First-principles data

We ran vdW-DF-cx on ordered Ca0.75Sr0.25O in Cmmm (remark: doubtful) and found that its electron effective mass m* is 0.55 m₀. When MgHg2Se3 in Cmc2_1 is calculated with MVS, the hole effective mass mh* harmonically averaged over directions is 0.412 m₀. We ran PET-MAD-S 1.6 (machine-learned potential) on Sc2N in P6_3mc ((11-20)-plane biaxial strain: +3.6%) (remark: without LO-TO splitting) and found that its highest phonon wavenumber at q = 0 (without LO–TO splitting) is 441 cm^-1. We ran HSE on Pb4CdS3Se2 in I4mm and found that its calculated minimum direct band gap is 1.067 eV and its hole effective mass mh* harmonically averaged over directions is 0.232 m₀. When Ca2AgCuS4 in C2/m is calculated with r²SCAN0+SOC, the calculated band gap is 1.43 eV. When TiTaWPt in F-43m is calculated with r²SCAN, the ΔHf is -0.41 eV/atom. When ordered CdS0.75Se0.125Te0.125 in R3m is calculated with HSE, the cell volume per atom is 27.0 Å3/atom. We ran GGA-PBEsol on Y2ZrAs3 in I4/mmm and found that its ΔHf is -1.43 eV/atom. When Ag3Te2 in P4mm is calculated with SevenNet-0 (machine-learned potential), the bulk modulus is 43 GPa. When BaCa2Zn2 in Cmmm is calculated with SOGGA, the cell volume per atom is 31.7 Å3/atom. When Ag2MnSbS4 in I-42m is calculated with LDA, the density of states N(E) averaged over approximately EF ± 0.4 eV is 0.302 states/eV per atom, the DOS spin polarization near EF is 40.87 % and the highest spin moment of any atom is 3.807 Bohr magnetons. When Sr2Sb2O2S3 in C2/m ((001)-plane biaxial strain: +2.4%) is calculated with GW (G₀W₀@r²SCAN), the calculated minimum direct band gap is 1.978 eV. Experimentally, unstrained Sr2Sb2O2S3 (P21/c) has a band gap of 2.44 eV (powder, diffuse reflectance). We ran HISS on TiTaGe in P4/nmm and found that its cell volume per atom is 16.8 Å3/atom. We ran GGA-PBEsol on InGa3Al2Sb6 in P3m1 and found that its ΔHf is -0.09 eV/atom. We ran B3LYP+SOC on Ge5Si3 in Cm and found that its calculated minimum direct band gap is 1.428 eV. We ran HSE on YbCo2 in Fd-3m ((001)-plane biaxial strain: +3%) (remark: doubtful) and found that its total energy per atom referenced to zero strain is -119.0 meV/atom and its direction-averaged in-plane stress σip (positive for tension) is -2.006 GPa.